DFT results

At the DFT (r2SCAN) level, Sc7Hf28PN35 (R3) (no spin) shows a ΔH_f of -1.86 eV atom⁻¹.
According to DFT (r2SCAN), MoGe (#198) has a ΔH_f of -0.08 eV atom⁻¹.
At the DFT (r2SCAN) level, Sr16Nb7AsO24N8 (#38) shows a ΔH_f of -2.61 eV atom⁻¹.
At the DFT (r2SCAN) level, Li5Nb7S14 (#15) shows a ΔH_f of -1.47 eV atom⁻¹.
According to DFT (r2SCAN), Zr2Cd3In3 (#47) has a ΔH_f of -0.32 eV atom⁻¹.
According to r2SCAN+rVV10, Sc6Ru7Al16 (#225) has a ΔH_f of -0.70 eV atom⁻¹.
According to DFT (r2SCAN), Ru3Ge (#123) has a ΔH_f of 0.03 eV atom⁻¹.
According to r2SCAN+rVV10, Ge2Te3 (#147) has a ΔH_f of -0.03 eV atom⁻¹.
According to DFT (r2SCAN), Na2AsS3 (#12) has a ΔH_f of -0.85 eV atom⁻¹.
According to optB86b-vdW, CuTa2S4 (#31) has a ΔH_f of -1.02 eV atom⁻¹.
According to DFT (r2SCAN), Dy5S4 (#166) has a ΔH_f of -2.00 eV atom⁻¹.
At the DFT (r2SCAN) level, ZrMoCr (#74) shows a ΔH_f of 0.01 eV atom⁻¹.
At the DFT (r2SCAN) level, MgRu2P (Cmcm) shows a ΔH_f of -0.51 eV atom⁻¹.
According to r2SCAN+rVV10, orthorhombic perovskite strontium plumbate has a ΔH_f of -2.00 eV atom⁻¹. In experiments on it, the formation enthalpy is -949.4 kJ/mol (powder, 298.15 K, isoperibol solution calorimetry in 6M HCl).
At the r2SCAN+rVV10 level, Cu16Hg7RuSi8Te24S8 (#8) shows a ΔH_f of -0.17 eV atom⁻¹.
At the r2SCAN+rVV10 level, Cu2ZnIn2S5 (#20) shows a ΔH_f of -0.70 eV atom⁻¹.